{"formula": "Ti3Ta2Al15", "sg": "Fmmm", "xc": "PBE", "formation energy [eV/atom]": -0.37}
{"formula": "Ni₆KN₂", "sg": "Fd-3m, #227", "xc": "r2SCAN+rVV10", "formation energy [eV/atom]": 0.12}
{"formula": "RbOH·3H₂O", "sg": "Cm, #8", "xc": "r2SCAN+rVV10", "formation energy [eV/atom]": -1.18}
{"formula": "WNBr₃", "sg": "P2₁/m, #11", "xc": "r2SCAN+rVV10", "shear modulus [GPa]": 9, "Young's modulus [GPa]": 22}
{"formula": "PdAgCs₂Cl₅", "sg": "P4/mmm, #123", "xc": "r2SCAN+rVV10", "net magnetic moment [μB/atom]": 0.00}
{"formula": "lanthanum calcium oxyborate (Ca₄LaO(BO₃)₃)", "sg": "Cm, #8", "xc": "r2SCAN", "volume [Å³/atom]": 12.9, "experiment": "volume = 13.01 Å³/atom (diffraction)"}
{"formula": "AlFe₂S₄", "sg": "Fd-3m, #227", "xc": "r2SCAN", "remark": "the magnetic order is undecided", "largest atomic moment [μB]": 3.63, "magnetisation [T]": 0.00, "size of the spin polarisation at Fermi level [%]": 0.0}
{"formula": "manganese antimonate (MnSb₂O₆)", "sg": "P-31m, #162", "xc": "r2SCAN", "formation energy [eV/atom]": -1.65}
{"formula": "TiCu₂F₇", "sg": "P2₁, #4", "xc": "r2SCAN+U", "formation energy [eV/atom]": -2.57}
{"formula": "B2 CoGa", "sg": "Pm-3m", "xc": "r2SCAN", "net magnetic moment [μB/atom]": 0.00}
{"formula": "Ni₇Co₃Si₂", "sg": "P-3m1, #164", "xc": "r2SCAN", "density [g/cm³]": 8.47, "energy above competing phases [meV/atom]": 87, "cohesive energy [eV/atom]": 4.89, "states at Fermi level [per eV per atom]": 0.73}
{"formula": "PtYSi", "sg": "Imm2, #44", "xc": "r2SCAN", "density [g/cm³]": 9.16, "cohesive energy [eV/atom]": 6.09, "states at Fermi level [per eV per atom]": 0.598}
{"formula": "β-NaFeO2-type lithium thioindate", "xc": "PBE", "density [g/cm³]": 3.29, "energy above competing phases [meV/atom]": -90, "cohesive energy [eV/atom]": 3.46, "experiment": "density = 3.54 g/cm³ (orthorhombic)"}
{"formula": "NaPd4P2", "sg": "R-3m", "xc": "r2SCAN+rVV10", "formation energy [eV/atom]": -0.41}
{"formula": "CrZnF₆", "sg": "R-3, #148", "xc": "r2SCAN", "largest atomic moment [μB]": 1.63, "magnetisation [T]": 0.24, "lead of parallel spins over the best other order [meV per magnetic atom]": 1}
{"formula": "PdTeCl₂", "sg": "P-1, #2", "xc": "r2SCAN+rVV10", "density [g/cm³]": 5.22, "energy above competing phases [meV/atom]": 4, "cohesive energy [eV/atom]": 3.05}
{"formula": "Ba4Sr2Ta2O11", "sg": "Cm", "xc": "r2SCAN", "net magnetic moment [μB/atom]": 0.00}
{"formula": "full-Heusler Co₂ScGe", "xc": "PBE", "formation energy [eV/atom]": -0.45}
{"formula": "ordered Mg₀.₇₅Zn₀.₂₅S", "sg": "P-43m, #215", "xc": "HSE06", "calculated least direct gap [eV]": 4.08, "density [g/cm³]": 2.51, "energy above competing phases [meV/atom]": 25}
{"formula": "WOsB4", "sg": "P-6m2", "xc": "PBE", "density [g/cm³]": 12.38, "energy above competing phases [meV/atom]": 1, "cohesive energy [eV/atom]": 7.26, "states at Fermi level [per eV per atom]": 0.30}
{"formula": "MnTi2O4", "sg": "I41/a", "xc": "r2SCAN+U+rVV10", "remark": "the magnetic order is undecided", "largest atomic moment [μB]": 4.04, "magnetisation [T]": 0.43, "lead of parallel spins over the best other order [meV per magnetic atom]": -21}
{"formula": "Li4HgAs2", "sg": "C2/m", "xc": "r2SCAN", "density [g/cm³]": 5.19, "cohesive energy [eV/atom]": 2.40}
{"formula": "Bi₂AuCuNa₄", "sg": "C2/m, #12", "xc": "r2SCAN+rVV10", "density [g/cm³]": 6.30, "energy above competing phases [meV/atom]": 43, "cohesive energy [eV/atom]": 2.53}
{"formula": "K2HgRuCl6", "sg": "Fm-3m", "xc": "r2SCAN+rVV10", "remark": "the magnetic order is undecided", "net magnetic moment [μB/atom]": 0.00}